Within revTPSS, a (110) slab of MgO (magnesia) (9.0 Å thick layer) is found to have a calculated smallest direct gap of 2.204 eV. Experiment gives bulk MgO (rock-salt, Fm-3m) a band gap of 7.8 eV (approximate). Within HSE06@PBE, the (11-20) surface of Ga4AlAs5 in Cm (8.1 Å film) is found to have a calculated smallest direct gap of 2.012 eV. As measured, Al0.2Ga0.8As (alloy, F-43m) has a band gap of 1.76 eV (film, low temperature, -400 mV bias, photocurrent onset). Within r2SCAN+rVV10, 3R-molybdenum(IV) sulfide in R3m, no. 160 is found to have a calculated smallest direct gap of 1.891 eV. Within HSE06@PBE, an atomically thin sheet of bismoclite (bismuthyl chloride) (3 layers thick) is found to have a calculated smallest direct gap of 4.218 eV. Experimentally, bulk BiOCl (P4/nmm) has a smallest direct gap of 3.5 eV (298 K, optical absorption). WMo<sub>2</sub>S<sub>6</sub> in Cm, no. 8 was studied in PBE+D3(BJ), where its calculated smallest direct gap equals 0.961 eV. Within r2SCAN+D3(BJ), NaCl-type gallium(III) nitride is found to have a calculated smallest direct gap of 2.808 eV. In the lab, GaN (wurtzite, P63mc) shows a band gap of 3.4 eV (optical). Within HSE06, theta-Al2O3 in C2/m is found to have a calculated smallest direct gap of 6.617 eV. As measured, Al2O3 (R-3c) has a band gap of 9.0 eV. SnSi2Ge3 in I-4m2 was studied in PBE0@PBE, where its calculated smallest direct gap equals 1.376 eV. Within RPBE, a (010) slab of ScGaAlN<sub>3</sub> in Imm2, no. 44 (6.5 Å thick layer) is found to have a calculated smallest direct gap of 1.972 eV. A (11-20) slab of AgCuCl<sub>2</sub> in P3m1, no. 156 (5.9 Å thick layer) was studied in PBEsol, where its calculated smallest direct gap equals 1.520 eV. wurtzite gallium(III) phosphide was studied in HSE06@PBE, where its calculated smallest direct gap equals 2.021 eV. As measured, GaP (P63mc) has a band gap of 2.19 eV (nanostructure, film, 10 K, photoluminescence excitation). Within HSE06, a sheet of r-BN in R3m (4 layers) is found to have a calculated smallest direct gap of 5.632 eV. In experiments on BN (hexagonal layered, P63/mmc), the smallest direct gap is 6.36 eV (film, 300 K, photocurrent excitation spectroscopy). Within PBE0+D3(BJ), a (100) slab of In<sub>2</sub>O<sub>3</sub> (indium sesquioxide) in C2/m, no. 12 (6.4 Å thick layer) is found to have a calculated smallest direct gap of 3.192 eV. Experiment gives bulk In2O3 (Ia-3) a band gap of 2.7 eV. Within HSE06@PBE, SrBr<sub>2</sub> (strontium bromide) in Pnma, no. 62 is found to have a calculated smallest direct gap of 5.510 eV. Within rev-vdW-DF2, a (010) slab of Ga<sub>3</sub>AlN<sub>3</sub>P in Cm, no. 8 (6.7 Å thick layer) is found to have a calculated smallest direct gap of 1.550 eV. Within HSE06, TiSiC2 in P3m1 is found to have a calculated smallest direct gap of 2.246 eV. A (001) film of BaLa2HfO6 (about 9 Å thick (on the ordered crystal's own axes), with Bi for the outermost La) was studied in r2SCAN+rVV10, where its calculated smallest direct gap equals 3.316 eV. Within r²SCAN, Sn<sub>3</sub>SiGe<sub>2</sub>C<sub>6</sub> in Cm, no. 8 is found to have a calculated smallest direct gap of 1.798 eV. beta-sodium metaaluminate was studied in HSE06@PBE, where its calculated smallest direct gap equals 5.474 eV. A (11-20) slab of beta-cuprous chloride (9.3 Å thick layer) was studied in HSE06, where its calculated smallest direct gap equals 2.961 eV. As measured, bulk CuCl (F-43m) has a band gap of 3.4 eV (direct). An atomically thin sheet of SiSSe in P3m1, no. 156 (thickness 1 layer) was studied in HSE03, where its calculated smallest direct gap equals 2.027 eV. Within LDA, GeBi<sub>2</sub>Te<sub>4</sub> in R-3m, no. 166 is found to have a calculated smallest direct gap of 0.523 eV. When it is measured, the band gap is 0.18 eV. A (100) slab of SnGeSi in C2/m, no. 12 (12.4-Å-thick slab passivated with hydrogen) was studied in r²SCAN, where its calculated smallest direct gap equals 0.920 eV. A (11-20)-oriented slab of CdSiAs<sub>2</sub> (cadmium silicon arsenide) (roughly 8 angstroms thick, using the ordered phase's crystallographic axes, outermost arsenic atoms replaced by bismuth) was studied in HSEsol, where its calculated smallest direct gap equals 0.912 eV.